DFT-PBEsol gives LiGaO2 (P4_12_12) (on the lattice of LiAlO2) a nearest-neighbor distance averaged over all atoms of 1.830 Å and a mean distance between the gallium site and the 4 closest atoms of 1.834 Å. DFT-PBE predicts that TiSi2C2Sn (P3m1) has a net spin moment of 0.0 Bohr magnetons per atom. DFT-PBE predicts that WPt (P4/mmm) (-3% uniaxial strain along [110]) has a cell volume per atom of 15 Å³ per atom. TPSS predicts that BaNi2PAs (P4mm) (spins alternating (100) planes) has a net spin moment of 0.0 Bohr magnetons per atom. PET-OMat-S (machine-learned potential) predicts that CdZnS2 (P3m1) (-2.4% uniaxial strain along [1-100]) has an E(ε) − E(0) of 2.522 meV per atom and an applied uniaxial stress (σ > 0 for tension) of -1.436 GPa. HSE06@PBE predicts that a nanosheet of BiSbSe3 has an IP of 5.8 eV. In the lab, unstrained RuSi0.5Ge0.5 (alloy, P213) shows a band gap of 0.2 eV (electrical transport). HSE06@PBE gives Ru2GeSi (P2_1) (+1.5% biaxial strain in the (001) plane, other dimensions held) (remark: doubtful: the step to a band edge, which was taken from another method's bands, may not hold here) a calculated min. direct gap of 0.299 eV. In the lab, Ca2ZnN2 (I4/mmm) shows a band gap of 1.6 eV (crystalline Ca2ZnN2, powder). HSE06@PBE gives Ca2ZnN2 (I4/mmm) a calculated bandgap energy of 1.8 eV. SevenNet-0 (machine-learned potential) predicts that InGa2N3 (P3m1) has a heat of formation of -0.3 eV atom⁻¹. PBE+D3(BJ) gives AlS (P6_3mc) a CBM effective mass of 0.57 m0. DFT-PBEsol gives FeCoPt (I4mm) (on the lattice of FeCoNi) a net spin moment of 0.9 Bohr magnetons per atom. DFT-r2SCAN gives PbSiGe2 (P3m1) (+3% biaxial strain in the (0001) plane) an average DOS within approximately ±0.2 eV of the Fermi level of 0.124 states/eV per atom. DFT-PBE predicts that GaAlN2 (P3m1) (+1.5% biaxial strain in the (11-20) plane, other dimensions held) has a static εr of 10. r2SCAN+D3(BJ) predicts that CsAgF2 (R-3m) (remark: doubtful) has a hole effective mass (harmonic mean over directions) of 2.843 m0. DFT-PBE gives SnSiO4 (Cmmm) (+0.5% uniaxial strain along [100]) a maximum distance from Si to its first-shell neighbors of 1.878 Å and a mean transverse strain ε_trans of -0.103 %. DFT-PBEsol gives Cs2MnPtI6 (P-3m1) an average DOS within approximately ±0.2 eV of the Fermi level of 0.419 states/eV per atom, a spin polarisation of the electronic states near the Fermi level of -8.54 % and a maximum site-projected spin moment of 4.516 μB.